DFT results

compound & space group & system & theory & remark & result & experiment \\
\hline
Ni₂VHfGe₄ & P4mm, no. 99 & using the HfTiNi₂Ge₄ cell parameters & r2SCAN & doubtful: the cells may be in different spin or electronic states, so their differences needn't come from the stated change & average DOS within approximately ±0.2 eV of the Fermi level 0.529 states/eV per atom & - \\
chalcopyrite GaCuSe₂ & - & -1.6% axial strain in the [100] direction & PBEsol & - & cell volume per atom 21.4 Å³/atom & unstrained GaCuSe2 (I-42d): volume = 21.76 Å³/atom (293 K, diffraction) \\
Nb₃VC₂P₂ & P3m1, no. 156 & - & r2SCAN & - & D_calc 6.631 g/cm³; average nearest-neighbor distance ⟨d_NN⟩ 2.266 angstrom; unit-cell edge length a 3.254 angstrom; c-axis length 11.35 angstrom; ⟨d_NN⟩ (V site, 3-fold coordination) 2.118 angstrom & - \\
LaCoSb2 & P4/nmm & - & PBEsol & without LO-TO splitting & highest-frequency Γ mode without LO–TO splitting 224 cm-1 & - \\
GePtO₄ & P2/m, no. 10 & - & PBEsol & - & formation energy per atom -1.13 eV atom⁻¹ & - \\
Ti4InC2P & P-6m2 & - & PET-OMat-S (machine-learned potential) & without LO-TO splitting & highest-frequency Γ mode without LO–TO splitting 590 cm-1 & - \\
Li6YLuBi4 & C2/m & - & r2SCAN & - & D_calc 7.058 g/cm³; average nearest-neighbor distance ⟨d_NN⟩ 2.858 angstrom; unit-cell edge length a 16.59 angstrom; lattice parameter b 4.620 angstrom; c-axis length 7.993 angstrom; angle between the a and c axes of the conventional cell 118.8 degrees & - \\
SnIrHf & F4̄3m, no. 216 & - & vdW-DF2 & - & cell volume per atom 23.1 Å³/atom & - \\
Ti₂CaO₄ & Cmcm, no. 63 & - & LDA & doubtful: it includes the strain energy of another functional's geometry & formation energy per atom -3.42 eV atom⁻¹ & - \\
PdLiP & F4̄3m, no. 216 & using the CuPdP cell parameters & HSE12s & - & computed band gap 0.00 eV & - \\
GaScSe₂O₆F₂ & Pm, no. 6 & - & optB88-vdW & - & m_e* 0.70 mₑ & - \\
Nb₂TaN & Cmmm, no. 65 & - & r2SCAN & - & cell volume per atom 14.9 Å³/atom & - \\
ordered Mg₀.₆Cd₀.₄O & Immm, no. 71 & - & PET-OMAD-S (machine-learned potential) & - & Tr(κ_L)/3 at 300 K 6.824 W m⁻¹ K⁻¹; average lattice thermal conductivity of the isotopically pure crystal at 300 K 6.929 W m⁻¹ K⁻¹ & - \\
TiZnAgCuS₄ & I4̄, no. 82 & - & LDA & - & hole effective mass (harmonic mean over directions) 1.617 mₑ & - \\
ordered Ta₀.₇₅Nb₀.₂₅AsSe & Pm, no. 6 & - & LDA & doubtful: it includes the strain energy of another functional's geometry & formation energy per atom -0.44 eV atom⁻¹ & - \\
Al₃CuNi₂ & Cmmm, no. 65 & - & mBEEF & - & computed band gap 0.00 eV & - \\